r2SCAN+rVV10 gives CsGdCdSe3 in No. 63 a length of lattice vector a of 4.281 Å, a lattice parameter b of 15.797 Å and a cell length c of 11.156 Å. Experimentally, it has a = 4.278, b = 15.832, c = 11.155 Å (153 K, diffraction, on the paper's own axes). PBE+D3 gives NbNi3 in Pmmn a length of lattice vector a of 4.205 Å, a lattice parameter b of 5.060 Å and a cell length c of 4.504 Å. Experiment gives it a = 4.25, b = 5.11, c = 4.54 Å (diffraction, on the paper's own axes).